DFT results

crystal & space group & system & method & remark & ionization energy [eV] & experimental value \\
\hline
ZnC2O4 & P21/c & (001) surface & DFT-r2SCAN & - & 7.74 & - \\
Dy$_3$TaO$_7$ & No. 20 & (011) face & DFT-r2SCAN & 4f levels left out & 6.42 & - \\
BeP2 & C2/c & (11-1) surface & DFT-r2SCAN & - & 5.16 & - \\
In$_2$TiO$_5$ & No. 62 & (101) face & DFT-r2SCAN & - & 6.65 & - \\
BaSbBr & P21/m & (001) surface & r2SCAN+rVV10 & - & 3.65 & - \\
Ruddlesden–Popper NaLaTiO$_4$ & - & (001) face & DFT-r2SCAN & - & 5.15 & - \\
CdGaSbS & No. 160 & (11$\bar{2}$0) face & DFT-r2SCAN & - & 5.10 & - \\
2H-GaS & - & (0001) face & r2SCAN+rVV10 & - & 6.18 & GaS (P63/mmc): ionisation energy 6.5 eV (ultraviolet photoemission in ultrahigh vacuum) \\